First-principles data

According to HSE, Mg2SnO4 [Cmc21] has a computed energy band gap of 4.33 eV.

At the GGA-PBEsol level, HgCdTe2 [P63mc] (in the HgZnTe2 lattice) (remark: doubtful: the gap is so narrow that the bands may be crossed or inverted) shows a computed energy band gap of 0.05 eV.

At the HSE06+D3 level, CdS [R-3m] shows a computed energy band gap of 2.04 eV. When CdS (hexagonal (greenockite)) is measured, the band gap is 2.42 eV (direct).

According to r²SCAN, In6MoO12 [R-3] has a computed energy band gap of 2.70 eV.

According to SCAN+rVV10, K2MgZrSe3S [P1] has a computed energy band gap of 1.20 eV.

According to AM05, Li3TaSe4 [I-42m] has a computed energy band gap of 2.26 eV.

At the M11 level, AgAlSTe [I212121] shows a computed energy band gap of 6.48 eV.

According to HSE, AgAlS2 [P-4m2] has a computed energy band gap of 2.70 eV. Measurements on AgAlS2 (I-42d) find a band gap of 3.19 eV (single crystal, 300 K, thermoreflectance).

According to HISS+SOC, Sc2PAs [P63/mmc] has a computed energy band gap of 0.00 eV.

According to HSE, Co2Pt2Ni3Al7 [P4/mmm] (+1% (001) biaxial strain) has a computed energy band gap of 0.00 eV.

According to r2SCAN+rVV10, CSe2 [Pa-3] (under an applied pressure of 1 GPa) has a computed energy band gap of 2.39 eV.

According to PBEsol+DMFT, LaMnNP [P4/nmm] has a computed energy band gap of 0.00 eV.

At the B3LYP level, corundum-type Mg4Ta2O9 (-0.75% (0001) biaxial strain) shows a computed energy band gap of 6.35 eV.

According to SCAN+rVV10, Al3BP4 [Amm2] has a computed energy band gap of 1.24 eV.

According to HSE, SnPb4S2Te3 [I4mm] has a computed energy band gap of 0.43 eV.

At the BLYP level, Mo5Ru3Ni2 [Cm] (at 10 GPa) shows a computed energy band gap of 0.00 eV.

According to HSE, NaLiSc2S4 [P3m1] (-1.5% biaxial strain in the (0001) plane) has a computed energy band gap of 2.41 eV.

According to GGA-PBEsol, In2AlPAs2 [P3m1] (under an applied pressure of 3 GPa) has a computed energy band gap of 0.58 eV.

At the PBEsol+DMFT level, PtCo3Al [Imm2] shows a computed energy band gap of 0.00 eV.

At the HSE06+D3 level, 4H-SnS2 [P63mc] (+1% strain applied along the [11-20] axis) shows a computed energy band gap of 2.25 eV. When unstrained SnS2 (4-layer polytype, P63mc) is measured, the band gap is 2.22 eV (optical absorption).

At the r²SCAN level, BaSiP2O8 [C2/m] shows a computed energy band gap of 6.25 eV.

According to LDA, MoWIr6Ge8 [R3] has a computed energy band gap of 0.00 eV.

According to r2SCAN+rVV10, Nb (+1.6% (110) biaxial strain) has a computed energy band gap of 0.00 eV. In the lab, unstrained Nb (Im-3m) shows a band gap of 0 eV (a metal, no gap).

At the sX-LDA level, RhBiSe [P213] (+3% biaxial strain in the (111) plane) shows a computed energy band gap of 0.19 eV.

At the LDA level, Cs3ClBr2 [P-3m1] shows a computed energy band gap of 4.34 eV.

According to HISS+SOC, C7H5N [Pc] has a computed energy band gap of 4.86 eV.

According to LDA, Ta2Nb3 [I4/mmm] has a computed energy band gap of 0.00 eV.

According to GGA-PBEsol, ZnHfF6 [P-31c] has a computed energy band gap of 6.13 eV.

According to HISS, RuCu4Al5 [C2/m] has a computed energy band gap of 0.00 eV.

At the rev-vdW-DF2 level, SeO2 [P212121] (+3.6% [100]/[001] shear strain) shows a computed energy band gap of 3.17 eV.

According to HSE, K5AgO2Po [P4/mmm] has a computed energy band gap of 2.39 eV.

According to SCAN+rVV10, CaLaAuCd [F-43m] has a computed energy band gap of 0.00 eV.